According to HSE06@PBE, SrSnO2 [P2_1/m] has a calculated minimum direct band gap of 2.794 eV.
According to vdW-DF2, ordered Ge0.5Si0.5O2 [C222_1] has a calculated minimum direct band gap of 3.884 eV.
At the HSE06@PBE level, Na2Be2O3(001) surface [P2_1/c] (12.3 Å film) shows a calculated minimum direct band gap of 4.592 eV.
At the HSE06@PBE level, Sn2S3Se [C2/m] shows a calculated minimum direct band gap of 1.911 eV.
Experimentally, bulk C (Fd-3m) has a smallest direct gap of 7.3 eV (ultraviolet reflectance with Kramers-Kronig analysis). At the PBE+D3(BJ) level, the (111) surface of C [Fd-3m] (10.3 Å film, hydrogen-capped) (remark: doubtful) shows a calculated minimum direct band gap of 3.829 eV.
Experiment gives bulk YNbO4 (monoclinic fergusonite, C2/c) a band gap of 4.56 eV (powder, 300 K, diffuse reflectance). At the PBE0@PBE level, YNbO4(001) surface [P2/c] (10.5 Å film) shows a calculated minimum direct band gap of 6.341 eV.
At the r²SCAN+D3(BJ) level, a nanosheet of Zn2PI [R3m] (4 layers) shows a calculated minimum direct band gap of 1.333 eV.
At the r²SCAN level, a (001)-cut slab of SrTe (about 13 Å thick, with Ba for the outermost Sr) shows a calculated minimum direct band gap of 1.961 eV.
According to PBE0@PBE, Mg2ZnO3(010) surface [Immm] (8.5 Å film) has a calculated minimum direct band gap of 4.811 eV.
According to SCAN, ordered W0.5Mo0.5O3 [Amm2] has a calculated minimum direct band gap of 1.209 eV.
When bulk GeS (Pnma) is measured, the smallest direct gap is 1.59 eV (single crystal, 295 K, photoreflectance). According to r²SCAN+rVV10, a sheet of orthorhombic GeS [Pnma] (1 layer) has a calculated minimum direct band gap of 2.005 eV.
When bulk CdO (cubic, Fm-3m) is measured, the smallest direct gap is 2.27 eV. According to GGA-PBE, the (110) surface of CdO [F-43m] (5.4 Å film) has a calculated minimum direct band gap of 0.775 eV.
Experimentally, bulk ZnS (zinc blende, F-43m) has a band gap of 3.7 eV. At the HSE06@PBE level, the (110) surface of sphalerite (ZnS) (3.9 Å film) shows a calculated minimum direct band gap of 3.942 eV.
In the lab, PbS0.5Se0.5 (alloy, Fm-3m) shows a band gap of 0.33 eV (300 K). At the PBE+rVV10L level, ordered PbS0.5Se0.5 [P3m1] shows a calculated minimum direct band gap of 1.102 eV.
According to HSE06@PBE, Mg2AsI [P3m1] has a calculated minimum direct band gap of 2.418 eV.
Experiment gives bulk CuGaSe2 (I-42d) a band gap of 1.68 eV (bulk). At the GGA-PBE level, chalcopyrite CuGaSe2(110) surface (6.0 Å film) shows a calculated minimum direct band gap of 1.019 eV.
Experiment gives WSSe (alloy, P63/mmc) an optical gap of 1.77 eV (1 layer, micro-photoluminescence peak). At the PBE+D3(BJ) level, a sheet of WSSe [Cm] (3 layers) shows a calculated minimum direct band gap of 1.417 eV.
Measurements on BN (hexagonal (h-BN), P63/mmc) find a smallest direct gap of 6.45 eV (film, doped, 300 K, photocurrent excitation spectroscopy). According to HSE06@PBE, a sheet of BN [Fmm2] (1 layer) has a calculated minimum direct band gap of 6.122 eV.
At the LDA level, SnGeO4 [P-421m] shows a calculated minimum direct band gap of 0.750 eV.
Experimentally, bulk SnSe2 (CdI2 type, P-3m1) has a smallest direct gap of 1.62 eV (single crystal, 300 K, forbidden direct transitions, optical absorption edge). According to HSE06@PBE, SnSe2(001) surface [Fd-3m] (5.5 Å film) has a calculated minimum direct band gap of 1.441 eV.
Experimentally, WS2 (P63/mmc) has a smallest direct gap of 1.98 eV (300 K, A exciton transition energy, exciton binding not added). At the HSE06@PBE level, WS2 [P6_3/mmc] shows a calculated minimum direct band gap of 2.362 eV.
As measured, bulk CuI (sphalerite, F-43m) has a band gap of 2.95 eV (298 K, direct). At the HSE06+D3(BJ) level, γ-CuI(110) surface [F-43m] (8.4 Å film) shows a calculated minimum direct band gap of 3.092 eV.
At the rev-vdW-DF2 level, a nanosheet of 1T-PtSe2 (1 layer) shows a calculated minimum direct band gap of 1.552 eV.
At the r²SCAN level, ordered In0.5Al0.5As0.5Sb0.5(11-20) surface [R3m] (8.7 Å film) shows a calculated minimum direct band gap of 1.327 eV.